Calculated properties

- hexagonal Zn4Al2O7 [P6_3/mmc]: r2SCAN magnetization M 0.0 μB/atom
- cubic La3BiO6 [I2_13]: r2SCAN K_0 101 GPa
- kagome FeSn [P6/mmm]: phonons alone in PBEsol, with the spins held in order, at 300 K phonon-limited electron MFP at 300 K 5.3 nm, resistivity due to electron-phonon scattering at 300 K 29.66 μΩ-cm; vs experimental value: resistivity = 175 μΩ cm (single crystal, in the basal plane, 295 K, high end of the abstract's range over current directions)
- NaGe2Te3 [C2/m], temperature: 300: Boltzmann equation in PET-MAD, on a structure that the potential relaxed and DFT didn't coherence (tunnelling) conductivity normalised to total κ_L at 300 K (BTE, MLIP force constants) 26.39 %, relative weight of the four-phonon channel in the scattering of phonons that carry heat, from MLIP-based Boltzmann transport at 300 K 10.7 %, phonon mean-free-path at a normalised accumulated thermal conductivity of 0.5 at 300 K (Peierls–Boltzmann equation, ML interatomic potential) 7.6 nm, MLIP lattice thermal conductivity in the a direction at 300 K from the phonon BTE 0.76 W/mK, BTE-calculated LTC along the b axis at 300 K using a machine-learning force field (MLFF) 0.81 W/mK, lattice contribution to the c-axis thermal conductivity at 300 K from Boltzmann transport theory with a machine learning potential (MLP) 0.41 W/mK
- half-Heusler TiNiSn [F-43m]: HSE06 with spin-orbit coupling where it matters, over all directions conduction-band effective mass 0.60 m₀; vs experimental value: electron mass = 1.9 m_e (half-Heusler, polycrystal, 1.3e+19 carriers per cm³, 298 K, density-of-states, derived from Seebeck coefficient and carrier density, minor Ti6Sn5 and Sn phases, Seebeck and Hall)
- monoclinic Mo3Al4Si2 [C2]: r2SCAN cell volume per atom 15 Å3/atom
- MgSnO3 [Pnma]: r2SCAN magnetization M 0.0 μB/atom
- orthorhombic ScNb3C4 (201) surface [Cmmm]: r2SCAN E_surf 1.5 J m⁻²
- monoclinic Zn3Al2P2S3 [C2], temperature: 300, grain: 20: Boltzmann equation in PET-MAD, on a structure that the potential relaxed and DFT didn't coherence (tunnelling) conductivity normalised to total κ_L at 300 K (BTE, MLIP force constants) 0.88 %, relative weight of the four-phonon channel in the scattering of phonons that carry heat, from MLIP-based Boltzmann transport at 300 K 5.8 %, phonon mean-free-path at a normalised accumulated thermal conductivity of 0.5 at 300 K (Peierls–Boltzmann equation, ML interatomic potential) 226.8 nm, MLIP lattice thermal conductivity in the a direction at 300 K from the phonon BTE 14.58 W/mK, BTE-calculated LTC along the b axis at 300 K using a machine-learning force field (MLFF) 12.28 W/mK, lattice contribution to the c-axis thermal conductivity at 300 K from Boltzmann transport theory with a machine learning potential (MLP) 13.64 W/mK
- monoclinic Sc2Zr2O7 (132) surface [C2/m]: r2SCAN E_surf 1.0 J m⁻²
- half-Heusler LiAlSi: r2SCAN high-frequency dielectric constant ε_∞ (r2SCAN) 13.26
- ZnFeRhO4 [Imma]: r2SCAN+U K_0 193 GPa
- tetragonal CaC2 [I4/mmm]: TASK computed bandgap 2.1 eV
- Cd3BeTe4 [P-43m]: r2SCAN0, of the electrons alone, at long wavelengths birefringence magnitude 0.000, refraction index 2.579
- α-Al2O3 [R-3c]: G0W0 with the Bethe-Salpeter equation (from r2SCAN) computed optical bandgap at the G0W0/BSE level 9.22 eV, lowest direct exciton energy (G0W0+BSE) 9.22 eV, computed exciton binding energy E_b accounted for in the optical band gap 0.48 eV; vs experimental value: band gap = 9.0 eV (α (corundum), approximate value)
- tetragonal Cu2BeGeS4 [I-4], temperature: 300: r2SCAN LTC in the direction of easiest heat flow at 300 K from the phonon Boltzmann equation at the r2SCAN level 8.29 W/mK, direction-averaged phonon thermal conductivity of the isotopically pure crystal at 300 K from the Boltzmann transport equation with r2SCAN 8.32 W/mK, proportion of heat-carrying phonon scattering due to four-phonon interactions in an r2SCAN BTE calculation at 300 K 11.9 %, κ-weighted median phonon MFP (r2SCAN, BTE, 300 K) 160.6 nm, phononic thermal conductivity κ_ph parallel to the crystallographic a axis at 300 K from the BTE at the r2SCAN level 8.24 W/mK, lattice contribution to the thermal conductivity along b at 300 K (Boltzmann transport, r2SCAN meta-GGA) 8.24 W/mK
- trigonal ordered Mg0.2Cd0.8O [P3m1]: r2SCAN formation enthalpy -1.5 eV/atom
- monoclinic Y2Os3B5 [C2]: r2SCAN K_0 180 GPa
- orthorhombic CsZnI3 (110) surface [Cmc2_1]: r2SCAN+rVV10 E_surf 0.2 J m⁻²
- hexagonal Hf5Ge3 [P6_3/mcm]: r2SCAN+rVV10 K_0 144 GPa
- SrCd [Pm-3m]: r2SCAN magnetization M 0.0 μB/atom
- orthorhombic BaCu2O3 [Cmmm], temperature: 300, mass of: Ba, mass: 87.6: Boltzmann equation in r2SCAN+U, with Ba's mass set to 87.6 mean phonon Γ/ω at 300 K (r2SCAN+U BTE, atomic mass of one species altered) 2.33 %, relative coherence contribution to the lattice thermal conductivity at 300 K (BTE, r2SCAN+U, mass of one element modified) 3.55 %, τ_4ph⁻¹/τ_tot⁻¹ of heat-carrying modes (300 K, BTE, r²SCAN+U, modified mass for one element) 7.0 %, Λ_50 at 300 K (phonon BTE, r2SCAN+U, mass of one element changed) 19.0 nm
- triclinic Rb2Sb4S7 [P-1]: HSE06, on the structure from r2SCAN+rVV10 ε_∞ (HSE06) 5.66
- Sn2Te5 [C2/m], (100) surface: r2SCAN E_surf 0.1 J m⁻²